First-principles data

Calculations on the Ta-V-Mn compound TaVMn2 [Fm-3m, cubic] with DFT (r2SCAN) yield a K_0 of 253 GPa.
Calculations on the Ce-Ni-Al compound CeNi2Al3 [P6/mmm, hexagonal] with DFT (r2SCAN) yield a K_0 of 115 GPa.
With DFT (r2SCAN), we obtain for LuRu3B2 [P6/mmm] a K_0 of 244 GPa.
Calculations on the sodium rhenium nitride NaReN2 [P6_3/mmc, hexagonal] with DFT (r2SCAN) yield a K_0 of 198 GPa.
With DFT (PBE), we obtain for the thulium chromium oxide TmCrO3 [Pnma, orthorhombic] a K_0 of 195 GPa.
With DFT (r2SCAN), we obtain for the sodium aluminum fluoride NaAlF4 [Cmcm, orthorhombic] a K_0 of 75 GPa.
Calculations on RbRh(SO4)2 [C2/m, monoclinic] with r2SCAN+rVV10 yield a K_0 of 44 GPa.
Calculations on the gadolinium bismuth sulfide GdBiS3 [R3c, rhombohedral] with r2SCAN+rVV10 yield a K_0 of 67 GPa.
Calculations on the aluminum uranium oxide Al2UO6 [P-31m, trigonal] with r2SCAN+U yield a K_0 of 226 GPa.
With DFT (r2SCAN), we obtain for the Ni-Zn-Sn compound Ni6ZnSn [P-6m2, hexagonal] a K_0 of 186 GPa.
With r2SCAN+rVV10, we obtain for SnClF3 [P4/nmm, tetragonal] a K_0 of 37 GPa.
Calculations on fcc CoH with DFT (r2SCAN) yield a K_0 of 167 GPa.
Calculations on the yttrium nickel carbide YNiC2 [Cc, monoclinic] with DFT (r2SCAN) yield a K_0 of 170 GPa.
Calculations on cubic BaF2 [Fm-3m, cubic] with DFT (PBE) yield a K_0 of 54 GPa. Measurements on it find a bulk modulus of 58.12 GPa (298 K, ultrasonic pulse superposition).
With DFT (r2SCAN), we obtain for LaIrPtSi2 [P4/nmm] a K_0 of 166 GPa.
With r2SCAN+rVV10, we obtain for the thallium barium tin telluride Tl4BaSnTe4 [R-3m, rhombohedral] a K_0 of 25 GPa.
Calculations on the barium magnesium zinc phosphide BaMgZnP2 [P-3m1, trigonal] with DFT (r2SCAN) yield a K_0 of 59 GPa.
With DFT (r2SCAN), we obtain for the scandium hafnium oxide Sc2Hf5O13 [P1, triclinic] a K_0 of 219 GPa.
Calculations on antifluorite Li2Te [Fm-3m] with r2SCAN+rVV10 yield a K_0 of 28 GPa.
With r2SCAN+rVV10, we obtain for the yttrium telluride Y2Te3 [Fddd, orthorhombic] a K_0 of 35 GPa.
With DFT (r2SCAN), we obtain for the titanium niobium oxide TiNbO2 [R-3m, rhombohedral] a K_0 of 240 GPa.
Calculations on the Hf-W-Re compound Hf2WRe3 [P6_3/mmc, hexagonal] with DFT (PBE) yield a K_0 of 250 GPa.
With DFT (r2SCAN), we obtain for Ti2VB6 [P6/mmm] a K_0 of 271 GPa.
With r2SCAN+rVV10, we obtain for the cesium silver zirconium telluride Cs2Ag2ZrTe4 [C222, orthorhombic] a K_0 of 23 GPa.